Simulation summary

When trigonal C2 Ga2 Nb3 Zr1 (space group P3m1) is calculated with r2SCAN meta-GGA, the theoretical E<sub>gap</sub> is 0.0 eV.
When hexagonal Ga1 Ge1 Li1 (space group P6<sub>3</sub>mc) is calculated with r2SCAN meta-GGA, the theoretical E<sub>gap</sub> is 0.0 eV.
When RbLiPbCl4 (space group P21/m) is calculated with HSE06 hybrid DFT, the theoretical E<sub>gap</sub> is 5.0 eV.
We ran r2SCAN+U on rhombohedral Cr1 H6 K3 O6 (space group R-3c) and found that its theoretical E<sub>gap</sub> is 3.3 eV.
We ran r2SCAN meta-GGA on triclinic Ag3 O4 Ru1 (space group P-1) and found that its theoretical E<sub>gap</sub> is 0.5 eV.
We ran HSE06 hybrid DFT on rhombohedral Li4 O8 Sn3 (space group R-3m) and found that its theoretical E<sub>gap</sub> is 4.4 eV.
We ran HSE06 hybrid DFT on triclinic C<sub>7</sub>H<sub>4</sub>AsF<sub>7</sub>N<sub>4</sub>S<sub>3</sub> (space group P-1) and found that its theoretical E<sub>gap</sub> is 2.4 eV.
When orthorhombic H6 Mg3 Pt1 (space group Cmc2<sub>1</sub>) is calculated with HSE06 hybrid DFT, the theoretical E<sub>gap</sub> is 1.8 eV.
When monoclinic Mg1 Se8 V4 (space group C2/m) is calculated with HSE06 hybrid DFT, the theoretical E<sub>gap</sub> is 0.1 eV.
We ran HSE06 hybrid DFT on monoclinic Pu1 Rb1 Rh1 S3 (space group P2<sub>1</sub>/m) and found that its theoretical E<sub>gap</sub> is 0.0 eV.
When Ni2In-type strontium hydride is calculated with HSE06 hybrid DFT, the theoretical E<sub>gap</sub> is 2.2 eV.
When orthorhombic Bi2 Ca1 Ir1 O8 (space group Cmmm) is calculated with HSE06 hybrid DFT, the theoretical E<sub>gap</sub> is 0.0 eV.
We ran r2SCAN meta-GGA on monoclinic Co1 Fe1 S4 (space group P2/m) and found that its theoretical E<sub>gap</sub> is 0.0 eV.
When CsMnCr(CN)6 (space group F-43m) is calculated with HSE06 hybrid DFT, the theoretical E<sub>gap</sub> is 3.1 eV.
When triclinic C1 F6 N1 S3 Sb1 (space group P-1) is calculated with HSE06 hybrid DFT, the theoretical E<sub>gap</sub> is 1.6 eV.
We ran HSE06 hybrid DFT on orthorhombic Ni1 Pd1 Te3 (space group Cmc2<sub>1</sub>) and found that its theoretical E<sub>gap</sub> is 0.0 eV.
We ran HSE06 hybrid DFT on triclinic Ag2 Br8 Np1 Sr1 (space group P-1) and found that its theoretical E<sub>gap</sub> is 2.0 eV.
When orthorhombic B4 Rh6 Sr1 Y1 (space group Pmmm) is calculated with r2SCAN meta-GGA, the theoretical E<sub>gap</sub> is 0.0 eV.
When tetragonal As2 Ca4 Sb1 (space group I-42d) is calculated with r2SCAN+rVV10, the theoretical E<sub>gap</sub> is 0.0 eV.
When monoclinic K2 Pa1 Te4 U1 (space group P2/m) is calculated with HSE06 hybrid DFT, the theoretical E<sub>gap</sub> is 0.0 eV.
When CuPt-ordered Ga<sub>2</sub>AsP is calculated with GW (G0W0@r2SCAN), the theoretical E<sub>gap</sub> is 2.0 eV. Measurements on Ga2AsP (alloy, F-43m) find a band gap of 2.0 eV (300 K).
We ran HSE06 hybrid DFT on orthorhombic Br2 Ce1 K1 Te1 (space group Cmcm) and found that its theoretical E<sub>gap</sub> is 1.8 eV.
We ran HSE06 hybrid DFT on tetragonal Br4 F2 Rb2 Ti1 (space group I4/mmm) and found that its theoretical E<sub>gap</sub> is 2.7 eV.
When anti-K2NiF4-type K<sub>4</sub>OBr<sub>2</sub> is calculated with HSE06 hybrid DFT, the theoretical E<sub>gap</sub> is 2.2 eV.